{"formula": "rutile-type OsO2", "xc": "RPBE", "Os spin moment [μ_B]": 0.00}
{"formula": "CsOs2O6", "sg": "Fd-3m", "xc": "rVV10", "Os spin moment [μ_B]": 0.00}
{"formula": "LiCa3OsO6", "sg": "R-3c, No. 167", "xc": "HSE", "Os spin moment [μ_B]": 1.39, "measured": "ordered moment = 2.2 μB (for Os, neutron powder diffraction)"}
{"formula": "ScOs2", "sg": "P63/mmc", "xc": "r2SCAN+D3", "Os spin moment [μ_B]": 0.00}
{"formula": "KOs2O6", "sg": "Fd-3m, No. 227", "xc": "rVV10", "Os spin moment [μ_B]": 0.00}
{"formula": "LaOs2", "sg": "P63/mmc, No. 194", "xc": "revPBE", "Os spin moment [μ_B]": 0.00}